Computed values

At the EAM (force field) level, CoPtNi2Cu2 [P3m1] (2 + 2 superlattice) shows a volume of 11.8 Å³ per atom.
At the SevenNet-0 (machine-learned potential) level, hexagonal Cu₃Ga [P6₃/mmc] shows a volume of 12.6 Å³ per atom.
At the DFT (r2SCAN) level, trigonal Pb₂CSn [P3m1] shows a volume of 26.0 Å³ per atom.
At the DFT (PBEsol) level, orthorhombic NbTiGe₂ [Pmmm] shows a volume of 16.0 Å³ per atom.
According to DFT (PBEsol), hexagonal ordered CdS₀.₅Se₀.₅ [P6₃mc] has a volume of 26.5 Å³ per atom.
At the DFT (PBE) level, CoNiSSe [P-6m2] (4 + 4 superlattice) shows a volume of 14.0 Å³ per atom.
At the MACE-MPA-0 (machine-learned potential) level, tetragonal TiTaRu₂ [P4/mmm] shows a volume of 15.2 Å³ per atom.
At the SevenNet-l3i5 (machine-learned potential) level, rhombohedral ordered K₀.₅Li₀.₅Ta₀.₅Nb₀.₅O₃ [R3] (2 + 2 superlattice) shows a volume of 13.1 Å³ per atom.
At the PBE+D3(BJ) level, orthorhombic BeBrCl [Pccm] (2 + 2 superlattice) shows a volume of 24.3 Å³ per atom.
At the MACE-MPA-0 (machine-learned potential) level, tetragonal ordered Cd₀.₅Zn₀.₅Se₀.₅S₀.₅ [P4̄m2] (2 + 2 superlattice) shows a volume of 24.9 Å³ per atom.
At the PBE+D3(BJ) level, orthorhombic Sb₂SSeI₂ [Pmn2₁] shows a volume of 29.8 Å³ per atom.
At the PBE+D3(BJ) level, InAlSb2 [R3m] shows a volume of 32.1 Å³ per atom.
At the DFT (PBEsol) level, tetragonal Fe₂Co₂NiPt [P4mm] (1 + 1 superlattice) shows a volume of 11.6 Å³ per atom.
According to MACE-MPA-0 (machine-learned potential), wurtzite gallium phosphide has a volume of 21.0 Å³ per atom. As measured, GaP (F-43m) has a volume of 20.24 Å³/atom (diffraction).
At the PET-MAD-S 1.6+D3(BJ) (machine-learned potential) level, SnGeS3Se [P3m1] (1 + 1 superlattice) shows a volume of 22.1 Å³ per atom.
At the MACE-MPA-0 (machine-learned potential) level, monoclinic SrPbBiTaO₆ [Cm] (1 + 1 superlattice) shows a volume of 17.6 Å³ per atom.